Rb2TeCl6 (Fm-3m): calculated and measured properties

### Lattice constant a
| source | value | notes |
|---|---|---|
| DFT (LDA) | 9.858 Å | calculated |
| measured | 10.25 Å | K2PtCl6 type (J1_1) |

### Volume
| source | value | notes |
|---|---|---|
| DFT (LDA) | 26.61 Å³/atom | calculated |
| DFT (r2SCAN) | 30.44 Å³/atom | calculated |
| MACE-MPA-0 (machine-learned potential) | 33.15 Å³/atom | calculated |
| DFT-PBEsol | 29.78 Å³/atom | calculated |
| measured | 29.66 Å³/atom | diffraction |
| measured | 29.77 Å³/atom | diffraction |

### Band gap
| source | value | notes |
|---|---|---|
| GW (G₀W₀@PBE) | 3.74 eV | calculated |
| HSE06@PBE | 3.07 eV | calculated |
| DFT-PBEsol | 2.29 eV | calculated |
| GLLB-SC | 3.59 eV | calculated |
| HSE03 | 2.93 eV | calculated |
| AM05 | 2.28 eV | calculated |
| DFT (r2SCAN) | 2.77 eV | calculated |
| DFT (LDA) | 2.19 eV | calculated |
| DFT-PBE | 2.32 eV | calculated |
| measured | 2.38 eV | optical gap, 300 K, diffuse reflectance |

### Formation energy
| source | value | notes |
|---|---|---|
| DFT (LDA) | -1.489 eV/atom | calculated |
| MACE-MPA-0 (machine-learned potential) | -1.417 eV/atom | calculated |
| measured | -1237 kJ/mol, or -1.425 eV/atom | formation enthalpy, single crystal, 298 K |
| measured | -1231 kJ/mol, or -1.418 eV/atom | formation enthalpy, powder, 298 K, solution calorimetry in hydrochloric acid |

### Density
| source | value | notes |
|---|---|---|
| DFT (LDA) | 3.514 g/cm³ | calculated |
| measured | 3.146 g/cm³ | - |
| measured | 3.16 g/cm³ | - |
| measured | 3.15 g/cm³ | K2PtCl6 type, 298 K, pycnometry |